GGA-PBE run on ilmenite-type zinc metastannate (space group R-3), (0001) in-plane biaxial strain of +1.5%, no out-of-plane cell relaxation finished: calculated E_g^dir = 1.009 eV; vs expt.: unstrained ZnSnO3 (R-3): band gap = 3.7 eV (powder, optical absorption)
HSE06@PBE run on cubic perovskite cesium lead bromide, biaxially strained by -1.5% in the (111) plane finished: calculated E_g^dir = 1.865 eV
PBE+U run on triclinic Cu2ScAlO4 (space group P-1), constrained to the Cu2InAlO4 lattice finished: calculated E_g^dir = 2.360 eV
GLLB-SC run on trigonal MgCd2O3 (space group P3m1), P = 16 GPa finished: calculated E_g^dir = 1.538 eV